Na2SiO3 (Cmc21): theory against experiment

Formation energy. Calculations give -2.558 eV/atom with PET-OMATPES (a learned potential that was trained on r2SCAN), at its own relaxed structure and not DFT's, -2.34 eV/atom with DFT (PBE), -2.396 eV/atom with DFT (PBEsol), -2.483 eV/atom with vdW-DF3-opt2, -2.466 eV/atom with PBE+D3, -2.358 eV/atom with SevenNet-l3i5 (machine-learned potential), -2.431 eV/atom with hybrid DFT (HSE06), -2.391 eV/atom with MS2, -2.579 eV/atom with r2SCAN+D4, -2.407 eV/atom with PBEsol+D3, -2.44 eV/atom with PBE0, -2.57 eV/atom with r2SCANh, -2.562 eV/atom with DFT (r2SCAN) and -2.65 eV/atom with DFT (LDA). Experiment gives -383.91 kcal/mol, or -2.7747 eV/atom (formation enthalpy, 298 K) and -1528 kJ/mol, or -2.639 eV/atom (formation enthalpy, crystalline state).

Volume. Calculations give 12.63 Å³/atom with r2SCAN+D4, 12.23 Å³/atom with DFT (LDA), 13.03 Å³/atom with B3LYP, 13.36 Å³/atom with MACE-MPA-0 (machine-learned potential), 12.91 Å³/atom with DFT (PBEsol), 13.33 Å³/atom with vdW-DF2, 12.54 Å³/atom with SCAN, 12.84 Å³/atom with revPBE+D3, 13.29 Å³/atom with DFT (PBE), 12.87 Å³/atom with hybrid DFT (HSE06), 12.94 Å³/atom with WC, 13.3 Å³/atom with PET-OMat-S (machine-learned potential), 12.86 Å³/atom with PBE0 and 12.74 Å³/atom with DFT (r2SCAN). Experiment gives 12.58 Å³/atom (diffraction).

Density. Calculations give 2.54 g/cm³ with DFT (PBE), 2.69 g/cm³ with HSEsol, 2.7 g/cm³ with r2SCAN0, 2.74 g/cm³ with HSE06+D3, 2.616 g/cm³ with DFT (PBEsol), 2.62 g/cm³ with hybrid DFT (HSE06), 2.745 g/cm³ with DFT (LDA), 2.63 g/cm³ with PBE0, 2.68 g/cm³ with r2SCAN+rVV10, 2.65 g/cm³ with DFT (r2SCAN), 2.69 g/cm³ with SCAN and 2.67 g/cm³ with r2SCANh. In the lab it is 2.61 g/cm³ (orthorhombic, 293 K).